At the DFT (PBEsol) level, Co₃Ca₂O₈ (space group C2/m, #12) (remark: the magnetic order is undecided) shows a net magnetic moment μ of 0.00 μ_B/atom.
At the r2SCAN meta-GGA level, Ga₂Co₅Mn(01-18) (space group R-3m, #166) shows a surface energy per unit area of 2.12 J/m2.
At the r2SCAN+U level, the (100) surface of NdFeO3 (space group Pnma) (remark: with the H2O split) shows a H₂O adsorption energy at a metal or metalloid cation site of -1.77 eV and a cation-site adsorption energy of CO relative to that of H₂O of 1.36 eV.
At the r2SCAN meta-GGA level, Ir₁₁Sc₂₀ (space group Amm2, #38) (spin polarisation off) shows an E_f of -0.83 eV per atom.
At the r2SCAN meta-GGA level, the (010) surface of LaNi2PtB (space group Imma) (no spin) shows a surface energy per unit area of 1.67 J/m2.
At the r2SCAN meta-GGA level, CaPd3Sb2 (space group C2/m) shows an average vacancy-set energy of 1.01 eV.
At the the study of a defect (r2SCAN, against HSE06's band edges) level, Sc at the Si position (Sc_Si) in sillenite-type Bi₁₂SiO₂₀ shows a defect formation energy at mid-gap under the most favorable growth conditions of 0.74 eV.
At the r2SCAN meta-GGA level, Zr₃Y₂Ge₄ (space group P2₁/c, #14) shows a V/N of 20.9 A^3/atom.
At the r2SCAN meta-GGA level, CeAu4Zn2 (space group I4/mmm) shows a crystallographic density Dx of 13.41 g/cm^3, a ΔE vs. competing phases of -15 meV per atom, an E_coh of 3.49 eV per atom and an electronic density of states at the Fermi level N(EF) of 0.46 per eV per atom.
At the DFT (PBEsol) level, MgHf4N5 (space group I4/m) shows an E_f of -1.78 eV per atom.
According to r2SCAN meta-GGA, InZrHf₂N (space group Cmcm, #63) has a crystallographic density Dx of 10.70 g/cm^3, a ΔE vs. competing phases of 2 meV per atom, an E_coh of 6.15 eV per atom and an electronic density of states at the Fermi level N(EF) of 0.47 per eV per atom.
At the r2SCAN+rVV10 level, Hg₃MgSe₄ (space group P-43m, #215) shows an incompressibility of 52 GPa.
According to r2SCAN meta-GGA, K4Sn3Se8 (space group Ccce) has a net magnetic moment μ of 0.00 μ_B/atom.
At the r2SCAN meta-GGA level, Ni₆Sc₁₂Ge (space group Im-3, #204) shows a crystallographic density Dx of 4.48 g/cm^3, a ΔE vs. competing phases of 31 meV per atom, an E_coh of 4.63 eV per atom and an electronic density of states at the Fermi level N(EF) of 1.16 per eV per atom.
According to r2SCAN+rVV10, a neutral W vacancy defect (v_W) in WYN₂ (space group Pnma, #62) (W-rich regime) has a defect formation enthalpy ΔHf of 2.49 eV.
At the G0W0 with spin-orbit coupling level, HfMg₆S₈ (space group Fm-3m, #225) shows a calculated E_gap of 4.03 eV.
At the r2SCAN meta-GGA level, Sc₄Si₂N (space group Immm, #71) shows a maximum local magnetic moment of 0.11 μ_B, a magnetization of 0.09 T, an absolute DOS spin polarization at EF of 5 % and a magnetic energy difference ΔE = E_other − EFM (lowest-energy other order) of 6 meV per magnetic atom.
According to r2SCAN meta-GGA, Ti₅Si₃C(21-30) (space group P6₃/mcm, #193) has a surface energy per unit area of 2.30 J/m2.
At the r2SCAN meta-GGA level, ZnCd₃O₄ (space group Pmn2₁, #31) shows a V/N of 15.0 A^3/atom.
According to r2SCAN meta-GGA, the (10-1) surface of SrCaZn2As3 (space group C2/m) has a surface energy per unit area of 0.60 J/m2.
According to r2SCAN+U, Li₄Mn₂P₃O₁₂ (space group P-1, #2) has a net magnetic moment μ of 0.00 μ_B/atom.
According to r2SCAN+rVV10, Ti2VIn (space group P4/mmm) has a crystallographic density Dx of 6.31 g/cm^3, a ΔE vs. competing phases of -24 meV per atom, an E_coh of 4.55 eV per atom and an electronic density of states at the Fermi level N(EF) of 0.68 per eV per atom.
At the HSE06 hybrid DFT level, Al₂Ca₃O₆ (space group I4/mmm, #139) shows a calculated Eg^dir of 4.40 eV.
At the HSE06 hybrid DFT level, sulvanite-type Cu3TaSe4 (space group P-43m) shows a calculated Eg^dir of 3.03 eV and a calculated band gap with SOC of 2.42 eV. As measured, it has a band gap of 2.36 eV (powder, optical measurement).